Pu2Te4O11Cl2 (P-1): calculated and measured properties

Volume
- calculated, r²SCAN+U: 18.68 Å³/atom
- calculated, DFT (r2SCAN): 18.65 Å³/atom
- measured: 18.07 Å³/atom (100 K, diffraction)